Cu$_{4}$TiSe$_{4}$ [P$\bar{4}$3m] was studied in DD-r²SCANH with spin-orbit coupling, where its calculated bandgap energy equals 2.05 eV. When it is measured, the smallest direct gap is 1.35 eV (cubic, Cu-disordered, powder, UV-Vis spectrophotometry).

Within r²SCAN+rVV10, Ca$_{2}$MgO$_{2}$Br$_{2}$ [I4/mmm] is found to have a net magnetization of 0.00 μB per atom.

Within r²SCAN+rVV10, LuAsSe [P4/nmm] is found to have a net magnetization of 0.00 μB per atom.

Li$_{2}$Er$_{8}$H$_{8}$S$_{9}$ [P6$_{3}$/mmc] was studied in HSE06 hybrid DFT (remark: 4f levels left out), where its calculated smallest direct band-gap energy E$_{g}$,dir equals 2.42 eV.

Within r2SCAN meta-GGA, LiYS$_{2}$(10$\bar{1}$7) [R$\bar{3}$m] is found to have a surface energy γ of 0.51 J m⁻².

NiHg [Pm$\bar{3}$m] was studied in r2SCAN meta-GGA, where its net magnetization equals 0.00 μB per atom.

Sr3H4(BH4)2 [C2/m] was studied in r2SCAN meta-GGA, where its net magnetization equals 0.00 μB per atom.

AuMg (B$_{2}$) evaluated at 0.95 on the Mg-richness scale was studied in PBE (five facets), where its percentage of {100} facets equals 15.3 %, its work function spread equals 337 meV and its avg. surface stress equals 1.20 N/m.

potassium aurate (KAuO$_{2}$) [Pmmm] was studied in r²SCAN+rVV10, where its net magnetization equals 0.00 μB per atom.

Within DFT (PBE), B2 HfOs(211) is found to have an electron work function of 3.68 eV.

Within DFT (PBE), Th$_{3}$Ni$_{4}$ [Immm] is found to have an average volume per atom of 20.4 Å^3/atom.

Within r2SCAN meta-GGA, Hf$_{5}$Ga$_{3}$Si [P6$_{3}$/mcm] is found to have a density of 11.23 g/cc, an energy of cohesion of 5.57 eV per atom and a DOS at the Fermi level of 0.61 per eV per atom.